First-principles data

We ran PET-OMat-S (machine-learned potential) on Ni_Si (next to 3 Fe) in FeZr3Si3 (C2/m) (1/18 substitution) and found that its energy of substitution is 1.8 eV. We ran r2SCAN meta-GGA on a neutral O vacancy (site 2 of 3) in Lu2TiO5 (C2/c) (32-atom cell) and found that its average outward movement of the atoms coordinating the defect site is 0.005 angstrom and its maximum host-atom displacement is 0.149 angstrom. We ran HISS on an ultrathin sheet of Sn2CaS5 (Pmmn) (thickness of 2 layers) and found that its calculated Eg is 2.8 eV. When Ge substituting for Ga (4-fold site) in Ba2Au4AgGa3 (P-4m2) (1 in 12) is calculated with DFT (PBEsol), the density of states within about 0.4 eV of the Fermi energy is 0.491 states/eV per atom. When the (010) surface of SrAu2SnS4 (I222) (7.6 Å film) is calculated with HSE06 hybrid DFT, the electron affinity χ is 3.9 eV. When Al_Ge in Ti2Ge (I4/mcm) (1/8 substitution) is calculated with r2SCAN meta-GGA, the a-axis lattice constant is 6.206 angstrom, the unit-cell edge length c is 5.057 angstrom, the average distance from the dopant site to its 10 nearest neighbors is 2.656 angstrom and the ΔV_atom/V_atom is 0.568 %. When NiTa2O6 (P42/mnm) is calculated with DD-r2SCANH, the calculated largest eigenvalue gap in the neighborhood of the Fermi level is 4.534 eV, the calculated highest occupied to lowest unoccupied eigenvalue gap is 4.534 eV and the largest local magnetic moment (spin contribution) is 1.759 μ_B. Experiment gives NiTa2O6 (P42/mnm) an ordered moment of 1.6 μB (for Ni, 1.5 K, neutron powder diffraction). We ran WC on O_F in lithium hexafluorotitanate (P-31m) (16.7% O doping) and found that its calculated largest eigenvalue gap in the neighborhood of the Fermi level is 2.537 eV and its calculated highest occupied to lowest unoccupied eigenvalue gap is 0.578 eV. We ran HSE06 hybrid DFT on a (100)-oriented OsK2CsO4 surface (I-4m2) (film thickness 12.8 Å) and found that its electron affinity χ is 2.8 eV. When the (110) surface of Ba2Au (Fd-3m) (11.6 Å film) is calculated with DFT (PBEsol), the specific surface energy is 0.5 J/m². When neutral V_Sr (site 2 of 2) in InSr2NaBr6 (R3) (30-atom supercell, referenced to the pure elements) is calculated with DFT-LDA (remark: doubtful: a reported test of magnetic order or of stability may not show what is said of it), the energy of formation is 5.5 eV. When the (100) surface of Ag2Al2SSe3 (C2) (16.3 Å film) is calculated with SCAN, the electron affinity χ is 4.6 eV. We ran HSE06 hybrid DFT on neutral Cd_Zn (site 1 of 3) in Zn3HgCd2S6 (Pm) (24-atom supercell, referenced to the pure elements) and found that its energy of formation is 0.4 eV. When GaTi3 (Pmmn) is calculated with CHGNet 0.3.0 (machine-learned potential), the average volume per atom is 16 Å^3/atom. In the lab, GaTi3 (P63/mmc) shows a volume of 16.54 Å³/atom (diffraction). When a (100)-oriented ordered Sr0.2Ca0.8S surface (C2/m) (film thickness 17.5 Å) is calculated with mTASK, the VBM depth below vacuum is 4.3 eV. When a (110)-oriented antifluorite rubidium monoxide surface (Fm-3m) (film thickness 14.2 Å) is calculated with HISS, the electron affinity χ is 0.8 eV.